Calculated properties

Formula & Symmetry & Case & Theory & Result & experiment \\
\hline
Ta$_{4}$NbCN$_{4}$ & #156 & - & r2SCAN & basal-plane resistivity due to electron-phonon scattering at 300 K 16.39 μΩ-cm; c-axis electron-phonon resistivity at 300 K 278.7 μΩ-cm; dimensionless electron–phonon coupling λ$_{el}$-ph 0.237; electron mean free path at 300 K 10.07 nm & - \\
Ba$_{2}$SiO$_{4}$ & #139 & - & PBEsol & volume per atom 13.8 Å³/atom & Ba2SiO4 (Pnma): volume 15.84 Å³/atom (diffraction) \\
Ag$_{2}$PbCl$_{4}$ & #12 & - & MS0 & CBM effective mass 0.72 m_0 & - \\
NbPd$_{2}$ & #71 & at 4 GPa & HSE06 & density of electronic states g(E) within roughly 0.2 eV on either side of the Fermi level 0.476 states/eV per atom; mean Fermi velocity ⟨v$_{F}$⟩ 6.906 10⁵ m/s & - \\